DFT results

- YBeBO₄ (I-4): r2SCAN enthalpy of formation -3.14 eV/atom
- CoAl3O6 (R32): r2SCAN enthalpy of formation -2.79 eV/atom
- CaZnUO₅ (P2₁/m): r2SCAN cell volume per atom 12.5 Å^3/atom
- Ca₃RuO₆ (R-3): r2SCAN total magnetic moment per atom 0.20 Bohr magnetons per atom
- LaTbMgAl (F-43m): r2SCAN density ρ 5.35 g cm⁻³, energy above the convex hull of competing phases 19 meV atom⁻¹, electronic DOS g(EF) 0.61 per eV per atom
- Cs₅KAsI₃ (C2/m): r2SCAN density ρ 3.66 g cm⁻³, energy above the convex hull of competing phases 20 meV atom⁻¹, atomisation energy per atom 2.32 eV/atom
- KSrTiRuO₆ (Pmmm), (210)-oriented surface: r2SCAN (remark: may be polar) surface energy γ 1.15 J/m^2
- Na₉Tl₃NiCo₇W₆O₃₂ (Cm): r²SCAN+U enthalpy of formation -1.84 eV/atom
- FeVSiO5 (P4122): r²SCAN+U (remark: the magnetic order is undecided) total magnetic moment per atom 0.00 Bohr magnetons per atom
- BeAlAsTe (R3m): HSE06 computed VBM–CBM gap 2.32 eV
- FeMoO₃ (Pnma): r²SCAN+U modulus of rigidity 51 GPa, Young's modulus 138 GPa
- VSCl (Cc): HSE06 computed VBM–CBM gap 1.66 eV
- FeTe₂ (C2/m): r²SCAN+rVV10 enthalpy of formation -0.04 eV/atom [measured: FeTe2 (ε, Pnnm): formation enthalpy -17.3 kcal/mol (298 K)]
- Tc₃Rh (P6₃/mmc): r2SCAN total magnetic moment per atom 0.00 Bohr magnetons per atom
- Na₇CaTi₈Te₁₆ (P-3m1), double counting: fixed, bands: r2scan, kelvin: 600: r²SCAN+DMFT at 600 K with a fixed double counting, paramagnetic energy gap from paramagnetic DMFT 0.0 eV, largest long-lived local moment along one axis in paramagnetic DMFT 0.90 μ_B, largest DMFT instantaneous on-site magnetic moment (z component) 1.68 μ_B
- YMo2N3 (Cmmm): r2SCAN density ρ 7.05 g cm⁻³, atomisation energy per atom 5.76 eV/atom, electronic DOS g(EF) 0.476 per eV per atom
- V2O3 (Ia-3): r2SCAN computed VBM–CBM gap 0.00 eV [measured: V2O3 (monoclinic, antiferromagnetic insulator, C2/c): band gap 0.75 eV (single crystal, optical conductivity)]
- Ta₃Te₅ (P2₁/m): r2SCAN cell volume per atom 29.7 Å^3/atom
- LuMoGe (Pnma): r2SCAN cell volume per atom 18.7 Å^3/atom
- PaNiAg4 (Cmcm): r2SCAN (remark: the magnetic order is undecided) maximum local magnetic moment 0.68 μ_B, μ0M 0.03 T, modulus of the electron spin polarization P(EF) 5 %, energy of the lowest non-ferromagnetic order relative to the ferromagnetic state 0.0 meV per magnetic atom
- BaPb2 (P-3m1): r²SCAN+rVV10 enthalpy of formation -0.64 eV/atom
- Mo₃Ni₂Si₃ (Cmcm): r2SCAN density ρ 7.82 g cm⁻³, energy above the convex hull of competing phases 93 meV atom⁻¹, atomisation energy per atom 5.42 eV/atom, electronic DOS g(EF) 0.59 per eV per atom
- Mg₆MnV₂O₉ (C2/m): r²SCAN+U E(lowest collinear) − E(spin spiral) 2.5 meV per magnetic atom, spin-spiral rotation angle per unit length 449 ° per nm, spin-spiral period 8 Å, canting angle from collinear alignment of the spin spiral's closest spins that rotate relative to each other 67 degrees
- ordered Sc₀.₇₅Al₀.₂₅N (R-3m), (01-18)-oriented surface: r2SCAN surface energy γ 1.28 J/m^2
- LiVF3 (R3c): r²SCAN+U maximum local magnetic moment 2.28 μ_B, μ0M 0.64 T, energy of the lowest non-ferromagnetic order relative to the ferromagnetic state 1 meV per magnetic atom
- Ba4Mn2TaSbO11F (Cm): r2SCAN modulus of rigidity 80 GPa, Young's modulus 201 GPa
- Co₂SiO₄ (I-42d): HSE06 computed VBM–CBM gap 4.09 eV
- Gd₂ScGe₂ (P4/mbm): r2SCAN enthalpy of formation -0.89 eV/atom
- La₆VN (P2₁/m): PET-OMat, harmonic, on a structure that the potential relaxed and DFT didn't lowest Γ-point optical phonon frequency from a machine-learned potential (negative if imaginary) 16 1/cm, highest Γ-point phonon frequency without LO-TO splitting (machine-learning potential) 618 1/cm, lowest phonon frequency at cell-doubling wavevectors from a machine-learning potential (negative if imaginary) 8 1/cm, most negative phonon frequency (MLIP, 0 if no imaginary modes) 0 1/cm, MLIP maximum phonon frequency 645 1/cm, first moment of the normalised phonon DOS from a machine-learned potential 141 1/cm
- CoTiMoS6 (Pm): r²SCAN+rVV10 density ρ 4.27 g cm⁻³, energy above the convex hull of competing phases 57 meV atom⁻¹, electronic DOS g(EF) 0.20 per eV per atom
- Ca₂Fe₂TaN₅ (C2/m): r2SCAN density ρ 6.13 g cm⁻³, energy above the convex hull of competing phases 22 meV atom⁻¹, atomisation energy per atom 5.47 eV/atom
- YGe₃N₅ (P2₁2₁2₁): r2SCAN density ρ 5.43 g cm⁻³, energy above the convex hull of competing phases 110 meV atom⁻¹, atomisation energy per atom 4.86 eV/atom